We ran DFT-r2SCAN on La5AgPb3 intermetallic in P63/mcm and found that its density of states within about 0.4 eV of the Fermi energy is 0.858 states/eV per atom. We ran GFN1-xTB (tight binding) on WMoS4 in R3m (+3% uniaxial strain along [1-100]) and found that its electron band mass is 0.82 m₀. When Ga7As6Sb in I-4m2 (+1.6% biaxial (001) strain at constant perpendicular cell length) is calculated with DFT-PBEsol, the mean NN distance is 2.498 angstrom, the shortest bond length from Sb to its first coordination sphere is 2.614 angstrom and the longest Sb bond length in the first coordination shell is 2.614 angstrom. When tetragonal perovskite SrHfO3 (+1.5% uniaxial deformation along [100]) is calculated with WC, the theoretical direct band gap is 3.946 eV. Experiment gives SrHfO3 (Pnma) a band gap of 6.1 eV (film, spectroscopic ellipsometry). We ran DFT-r2SCAN on the magnesium telluride MgTe in P63mc and found that its electron band mass is 0.19 m₀. We ran PET-MAD-S 1.6 (machine-learned potential) on alpha-Ga2O3 in R-3c and found that its volume is 9.7 Å3/atom. Experiment gives Ga2O3 (C2/m) a volume of 10.44 Å³/atom (273 K, diffraction). When Ga6Al2P7As in P3m1 (+1.5% biaxial strain in the (0001) plane) is calculated with GFN1-xTB (tight binding), the strain energy per atom is 4.676 meV atom⁻¹ and the average in-plane stress (σxx + σyy)/2 (tensile > 0) is 2.173 GPa. When TiSiS4 in P-4m2 is calculated with PBE+D3(BJ), the volumetric mass density is 2.628 g/cm^3, the mean NN distance is 2.216 angstrom, the lattice parameter a is 3.433 angstrom, the c-axis lattice parameter is 10.94 angstrom and the average nearest-neighbor distance at the 4-coordinate Ti site is 2.259 angstrom. When an isolated sheet of zirconium tin sulfide ZrSn3S8 (uniaxial strain εyy = +1.5%, y in-plane and ⊥ shortest lattice vector) is calculated with PBE0@PBE, the theoretical direct band gap is 2.781 eV. We ran DFT-r2SCAN on TiTa8AlC6 in P-6m2 (remark: doubtful) and found that its volume is 13.0 Å3/atom. When the gadolinium zirconium germanide Gd2Zr3Ge3 in Amm2 is calculated with PBE+U, the volume is 22.1 Å3/atom. We ran MACE-MPA-0+D3(BJ) (machine-learned potential) on Mg2TiGeO6 in R3 (-1% uniaxial deformation along [0001]) and found that its strain energy per atom is 0.777 meV atom⁻¹ and its uniaxial stress σ (positive in tension) is -2.474 GPa.